DFT results

With r2SCAN, we obtain for tetragonal Zn₂SnO₄ (zinc tin oxide) (P4₁22, tetragonal) a cell volume per atom of 11.6 A^3/atom.
With r2SCAN, we obtain for tetragonal Mn-Fe-Co-Ni compound Mn₃Fe₃Co₂Ni₄ (P4/mmm, tetragonal) a cell volume per atom of 11.9 A^3/atom.
Calculations on tetragonal Er-Ir-Pt compound ErIr₂Pt (P4/mmm, tetragonal) with PBEsol yield a cell volume per atom of 15.9 A^3/atom.
With PBEsol, we obtain for cubic Sc₆Hf₂N (scandium hafnium nitride) (Fm3̄m, cubic) a cell volume per atom of 20.5 A^3/atom.
With r2SCAN, we obtain for hexagonal Zr₂Ta₂SiB₆ (P6̄m2, hexagonal) a cell volume per atom of 11.0 A^3/atom.
With r2SCAN, we obtain for hexagonal KLaO₂ (potassium lanthanum oxide) (P6₃/mmc, hexagonal) a cell volume per atom of 18.7 A^3/atom. When KLaO2 (R-3m) is measured, the volume is 18.49 Å³/atom (diffraction).
With r2SCAN+rVV10, we obtain for orthorhombic Sc₄Bi₃Te (scandium bismuth telluride) (Cmmm, orthorhombic) a cell volume per atom of 26.4 A^3/atom.
With r2SCAN, we obtain for tetragonal Y-Ga compound YGa₂ (P4₂/mmc, tetragonal) a cell volume per atom of 20.9 A^3/atom. Experiment gives YGa2 (P6/mmm) a volume of 21.05 Å³/atom (diffraction).
Calculations on hexagonal Sc-Cu-Sn compound ScCuSn (P6₃mc, hexagonal) with r2SCAN+rVV10 yield a cell volume per atom of 18.8 A^3/atom.
Calculations on tetragonal Be₂HfF₈ (beryllium hafnium fluoride) (P4/nnc, tetragonal) with r2SCAN0 yield a cell volume per atom of 11.8 A^3/atom.
Calculations on monoclinic CaGaGeN₃ (Cc, monoclinic) with r2SCAN yield a cell volume per atom of 12.9 A^3/atom.
Calculations on tetragonal NaCuTa₂O₆ (sodium copper tantalum oxide) (P4₂/nmc, tetragonal) with r2SCAN yield a cell volume per atom of 11.1 A^3/atom.
Calculations on hexagonal Hf-Ti compound Hf₅Ti₄ (P6₃/mcm, hexagonal) with r2SCAN yield a cell volume per atom of 20.0 A^3/atom.
With r2SCAN, we obtain for corundum-type In₂O₃ (R3̄c, rhombohedral) a cell volume per atom of 12.8 A^3/atom. In the lab, it shows a volume of 12.61 Å³/atom (diffraction).
Calculations on BeGeN2 (Pna21) with r2SCAN yield a cell volume per atom of 9.2 A^3/atom.
Calculations on tetragonal Mg₅Al₂Te₈ (magnesium aluminum telluride) (I4̄m2, tetragonal) with r2SCAN+rVV10 yield a cell volume per atom of 32.8 A^3/atom.
With r2SCAN, we obtain for rhombohedral CaHfO₃ (calcium hafnium oxide) (R3̄, rhombohedral) a cell volume per atom of 13.5 A^3/atom.
Calculations on alpha-NaFeO2-type SrHfN2 (R-3m) with r2SCAN yield a cell volume per atom of 14.2 A^3/atom.
Calculations on rhombohedral Sb₂O₃ (R3̄c, rhombohedral) with r2SCAN yield a cell volume per atom of 22.4 A^3/atom. Experiment gives Sb2O3 (Fd-3m) a volume of 17.34 Å³/atom (diffraction).
Calculations on tetragonal Ta-Be compound Ta₂Be (I4/mcm, tetragonal) with r2SCAN yield a cell volume per atom of 14.8 A^3/atom.
Calculations on monoclinic Ga₄Ti₇O₂₀ (gallium titanium oxide) (C2/m, monoclinic) with r2SCAN yield a cell volume per atom of 10.7 A^3/atom.
Calculations on monoclinic BiScHf₂O₈ (bismuth scandium hafnium oxide) (P2, monoclinic) with r2SCAN yield a cell volume per atom of 12.4 A^3/atom.
Calculations on cubic Ta-V-Al compound TaV₂Al (Fm3̄m, cubic) with r2SCAN yield a cell volume per atom of 15.4 A^3/atom.
With r2SCAN, we obtain for Zr3Al (Pm-3m) a cell volume per atom of 21.0 A^3/atom. In experiments on Zr3Al (Pm-3m), the volume is 21.18 Å³/atom (diffraction).
Calculations on orthorhombic Ti₃W₂B₄ (titanium tungsten boride) (Immm, orthorhombic) with r2SCAN yield a cell volume per atom of 11.0 A^3/atom.
With r2SCAN, we obtain for rhombohedral In₃ZrSn₃O₁₂ (indium zirconium tin oxide) (R3, rhombohedral) a cell volume per atom of 12.5 A^3/atom.
With r2SCAN, we obtain for tetragonal BeGa₂SnP₄ (beryllium gallium tin phosphide) (I4̄2m, tetragonal) a cell volume per atom of 20.1 A^3/atom.
With r2SCAN+rVV10, we obtain for tetragonal Sc-Ni-Bi compound Sc₅Ni₂Bi (P4/mmm, tetragonal) a cell volume per atom of 19.7 A^3/atom.
Calculations on rhombohedral SrThN₂ (strontium thorium nitride) (R3̄m, rhombohedral) with r2SCAN yield a cell volume per atom of 18.3 A^3/atom.
With r2SCAN, we obtain for hexagonal NbN (niobium nitride) (P6̄m2, hexagonal) a cell volume per atom of 10.8 A^3/atom. Experimentally, NbN (Fm-3m) has a volume of 10.50 Å³/atom (diffraction).
With r2SCAN, we obtain for Mg6Zn2TeSe2S5 (P-4m2) a cell volume per atom of 23.8 A^3/atom.
With r2SCAN, we obtain for tetragonal Y-Mg-Ni-Rh compound Y₃MgNi₂Rh₃ (I4mm, tetragonal) a cell volume per atom of 18.1 A^3/atom.